Simulation summary

Crystal, Space group, Case, observed, Method, Remark, Result
SrZrPd4Ga4, No. 35, "Pt on the Pd site (Pt_Pd) (site 2 of 3), 1 of 12 replaced", -, GGA-PBE, -, lattice parameter along the a axis 5.913 angstrom; unit-cell parameter b 5.919 angstrom; lattice parameter c 10.79 angstrom; mean distance between the dopant and its 5 nearest neighbours 2.588 angstrom; ΔV/V (per-atom volumes) -0.002 %
WC-type molybdenum mononitride, No. 187, -, "a = 2.86, c = 2.8 Å (Bh (WC type)); MoN (hexagonal): density = 9.18 g/cm³ (theoretical density)", GGA-PBEsol, -, lattice parameter along the a axis 2.842 angstrom; lattice parameter c 2.823 angstrom; density 9.243 g/cm³; nearest-neighbor distance averaged over all atoms 2.165 angstrom; shortest interatomic distance 2.165 angstrom
rock-salt PbSe, Fm-3m, "Bi substituting for Pb, 25% Bi", -, GGA-PBE, -, lattice parameter along the a axis 6.202 angstrom; mean distance between the dopant and its 6 nearest neighbours 3.101 angstrom; ΔV/V (per-atom volumes) -0.577 %
In3PAs2, No. 44, "Ge on the In site (Ge_In) (next to 2 As and 2 P), x_Ge = 6.67%", -, r²SCAN, -, lattice parameter along the a axis 4.260 angstrom; unit-cell parameter b 12.82 angstrom; lattice parameter c 6.025 angstrom; mean distance between the dopant and its 4 nearest neighbours 2.499 angstrom; ΔV/V (per-atom volumes) -0.414 %
ordered Ge0.5Si2.5N4, No. 6, "C on the N site (C_N) (site 7 of 8), x_C = 6.25%", -, GGA-PBEsol, -, lattice parameter along the a axis 7.710 angstrom; unit-cell parameter b 2.957 angstrom; lattice parameter c 7.697 angstrom; mean distance between the dopant and its 3 nearest neighbours 1.821 angstrom; ΔV/V (per-atom volumes) 1.290 %
rhombohedral tungsten disulphide, -, -, "a = 3.162, c = 18.5 Å (rhombohedral)", PBE+D3(BJ), -, lattice parameter along the a axis 3.157 angstrom; lattice parameter c 18.12 angstrom
ordered TiSi0.5Ge0.5, No. 6, -, -, GGA-PBEsol, -, lattice parameter along the a axis 7.528 angstrom; unit-cell parameter b 3.622 angstrom; lattice parameter c 8.782 angstrom
SrTiO3 (strontium titanium oxide), No. 38, -, SrTiO3 (Pm-3m): density = 5.13 g/cm³ (synthetic), GGA-PBE, -, lattice parameter along the a axis 3.930 angstrom; unit-cell parameter b 5.592 angstrom; lattice parameter c 5.612 angstrom; density 4.941 g/cm³; nearest-neighbor distance averaged over all atoms 2.062 angstrom; mean separation ⟨d⟩ between strontium and its 12 closest neighbors 2.795 angstrom
Tl2VCS, No. 187, "P on the C site (P_C), 1 of 7 replaced", -, GGA-PBEsol, -, lattice parameter along the a axis 3.529 angstrom; lattice parameter c 9.268 angstrom; mean distance between the dopant and its 3 nearest neighbours 2.362 angstrom; ΔV/V (per-atom volumes) 3.107 %
Hf2TiVO8, Cm, -, -, GGA-PBEsol, -, lattice parameter along the a axis 12.52 angstrom; unit-cell parameter b 3.838 angstrom; lattice parameter c 6.705 angstrom; conventional-cell β 106.4 degrees
trigonal elemental selenium, -, -, "a = 4.364, c = 4.959 Å (metallic, hexagonal A8, 298 K)", PBE+D3(BJ), -, lattice parameter along the a axis 4.059 angstrom; lattice parameter c 5.136 angstrom
ordered Si0.5Sn0.5, No. 156, -, -, GGA-PBEsol, -, lattice parameter along the a axis 4.193 angstrom; lattice parameter c 14.02 angstrom
Li3TlTe3, Pm-3m, "Sn substituting for Tl, 1 in 4", -, r²SCAN, -, lattice parameter along the a axis 5.986 angstrom; mean distance between the dopant and its 6 nearest neighbours 2.906 angstrom; ΔV/V (per-atom volumes) -0.568 %
Ba2CoO4, No. 62, "Fe on the Co site (Fe_Co), 1 of 4 replaced", -, r²SCAN, not the ground state, lattice parameter along the a axis 7.634 angstrom; unit-cell parameter b 5.905 angstrom; lattice parameter c 10.42 angstrom; mean distance between the dopant and its 4 nearest neighbours 1.775 angstrom; ΔV/V (per-atom volumes) -0.108 %
Pt3S4Se2, P-3m1, -, -, rVV10, -, lattice parameter along the a axis 3.686 angstrom; lattice parameter c 15.35 angstrom
ordered Mg0.5Cd0.5Se, No. 122, -, -, GGA-PBEsol, -, lattice parameter along the a axis 6.028 angstrom; lattice parameter c 11.96 angstrom
Au2P3, No. 12, "As on the P site (As_P) (3-fold site), x_As = 16.7%", -, r²SCAN, -, lattice parameter along the a axis 5.911 angstrom; unit-cell parameter b 14.55 angstrom; lattice parameter c 4.809 angstrom; mean distance between the dopant and its 3 nearest neighbours 2.373 angstrom; ΔV/V (per-atom volumes) 2.418 %
CdCl2-type NiI2, R-3m, -, a = 3.927 Å (CdCl2 type), rev-vdW-DF2, -, lattice parameter along the a axis 3.922 angstrom; lattice parameter c 18.94 angstrom
zinc-blende CdS, F-43m, -, "a = 5.81 Å (zincblende, 298 K), density = 4.835 g/cm³ (hawleyite, X-ray density)", DFT-LDA, -, lattice parameter along the a axis 5.773 angstrom; density 4.987 g/cm³; nearest-neighbor distance averaged over all atoms 2.500 angstrom; mean separation ⟨d⟩ between cadmium and its 4 closest neighbors 2.500 angstrom
AlB2P3, No. 36, "Si on the Al site (Si_Al), 1 of 12 replaced", -, GGA-PBE, -, lattice parameter along the a axis 10.34 angstrom; unit-cell parameter b 5.946 angstrom; lattice parameter c 5.591 angstrom; mean distance between the dopant and its 4 nearest neighbours 2.312 angstrom; ΔV/V (per-atom volumes) -0.399 %
Sn3S2Se4, No. 8, "I on the S site (I_S) (site 1 of 2), 1 of 6 replaced", -, PBE+D3(BJ), -, lattice parameter along the a axis 13.93 angstrom; unit-cell parameter b 3.802 angstrom; lattice parameter c 8.989 angstrom; mean distance between the dopant and its 3 nearest neighbours 3.054 angstrom; ΔV/V (per-atom volumes) 4.503 %
marcasite FeS2, Pnnm, under +2% of biaxial strain in the (001) plane, "FeS2 (Pnnm): a = 4.445, b = 5.425, c = 3.386 Å (diffraction, on the paper's own axes)", GGA-PBE, -, lattice parameter along the a axis 4.525 angstrom; unit-cell parameter b 5.519 angstrom; lattice parameter c 3.358 angstrom
TiNbC2, No. 123, -, -, GGA-PBEsol, -, lattice parameter along the a axis 3.097 angstrom; lattice parameter c 4.372 angstrom
VW3Ge2Si6, No. 12, -, -, GGA-PBEsol, -, lattice parameter along the a axis 7.900 angstrom; unit-cell parameter b 4.545 angstrom; lattice parameter c 9.068 angstrom